Compound & Space group & Case & Method & Result & observed \\
\hline
Y4GaSb & R-3m & - & DFT (PBEsol) & volumetric mass density 5.291 g/cc; mean distance to the closest neighbouring atom 2.961 Å; a 4.982 Å; c lattice constant 23.97 Å; mean radius of the first coordination shell around the yttrium site 3.206 Å & - \\
CdO & P6_3mc & - & DFT (PBEsol) & volumetric mass density 6.532 g/cc; mean distance to the closest neighbouring atom 2.196 Å; a 3.596 Å; c lattice constant 23.32 Å; average distance from the O site to its 4 nearest neighbors 2.197 Å & CdO (cubic, Fm-3m): density = 8.238 g/cm³ (300 K, X-ray cell volume) \\
LuScAlN3 & Imm2 & - & DFT-LDA & volumetric mass density 7.424 g/cc; mean distance to the closest neighbouring atom 2.130 Å; a 3.093 Å; unit-cell edge length b 4.509 Å; c lattice constant 9.266 Å; average distance from the Lu site to its 6 nearest neighbors 2.261 Å & - \\
WC2 & P6222 & - & DFT (PBEsol) & volumetric mass density 13.18 g/cc; mean distance to the closest neighbouring atom 2.148 Å; a 4.076 Å; c lattice constant 5.462 Å; average distance from the C site to its 10 nearest neighbors 2.276 Å & - \\
Ag2LaNdO4 & I-4m2 & - & DFT (PBEsol) & volumetric mass density 7.457 g/cc; mean distance to the closest neighbouring atom 2.356 Å; a 4.604 Å; c lattice constant 11.83 Å; average distance from the Ag site to its 4 nearest neighbors 2.367 Å & - \\
NbRu2Mn & Fm-3m & - & DFT (PBE) & volumetric mass density 9.787 g/cc; mean distance to the closest neighbouring atom 2.682 Å; a 6.193 Å; average distance from the Mn site to its 8 nearest neighbors 2.682 Å & - \\
ZrMoCo6 & Pmm2 & - & DFT (PBE) & volumetric mass density 9.085 g/cc; mean distance to the closest neighbouring atom 2.486 Å; a 4.123 Å; unit-cell edge length b 5.209 Å; c lattice constant 4.602 Å; average distance from the Co site to its 12 nearest neighbors 2.592 Å & - \\
RuIr & Pm-3m & - & DFT (PBE) & volumetric mass density 16.54 g/cc; mean distance to the closest neighbouring atom 2.674 Å; a 3.088 Å; average distance from the Ir site to its 8 nearest neighbors 2.674 Å & - \\
Sn2SbI & P3m1 & - & DFT (PBEsol) & volumetric mass density 5.390 g/cc; mean distance to the closest neighbouring atom 3.052 Å; a 4.390 Å; c lattice constant 8.971 Å; mean radius of the first coordination shell around the tin site 3.080 Å & - \\
InSn4 & Ccce & - & DFT-LDA & volumetric mass density 7.303 g/cc; mean distance to the closest neighbouring atom 2.955 Å; a 6.443 Å; unit-cell edge length b 12.26 Å; c lattice constant 6.791 Å; average distance from the In site to its 8 nearest neighbors 3.068 Å & - \\
CsLuSeTe & Pmm2 & - & DFT (PBE) & volumetric mass density 4.541 g/cc; mean distance to the closest neighbouring atom 2.962 Å; a 4.512 Å; unit-cell edge length b 4.799 Å; c lattice constant 8.686 Å; average distance from the Lu site to its 4 nearest neighbors 2.806 Å & - \\
ordered InSb0.8As0.2 & Imm2 & - & DFT (PBE) & volumetric mass density 5.381 g/cc; mean distance to the closest neighbouring atom 2.798 Å; a 4.644 Å; unit-cell edge length b 23.15 Å; c lattice constant 6.522 Å; average distance from the Sb site to its 4 nearest neighbors 2.865 Å & - \\
phi-AgIn2 & I4/mcm & +0.8% biaxial strain in the (001) plane & DFT (r2SCAN) & volumetric mass density 8.254 g/cc; mean distance to the closest neighbouring atom 2.932 Å & - \\
beta-tin Ge & - & - & DFT-LDA & volumetric mass density 6.721 g/cc; mean distance to the closest neighbouring atom 2.633 Å; a 5.079 Å; c lattice constant 2.782 Å; average distance from the Ge site to its 6 nearest neighbors 2.683 Å & Ge (diamond cubic, Fd-3m): density = 5.323 g/cm³ (293 K) \\
bcc Cs & - & - & DFT (PBE) & volumetric mass density 1.893 g/cc; mean distance to the closest neighbouring atom 5.330 Å; a 6.155 Å; average distance from the Cs site to its 8 nearest neighbors 5.330 Å & density = 1.93 g/cm³ (bcc, 293 K), a = 6.14 Å \\
RbVBr3 & P6_3/mmc & - & DFT (PBE) & volumetric mass density 3.872 g/cc; mean distance to the closest neighbouring atom 2.872 Å; a 7.551 Å; c lattice constant 6.534 Å; average distance from the Br site to its 2 nearest neighbors 2.646 Å & a = 7.408, c = 6.28 Å (diffraction) \\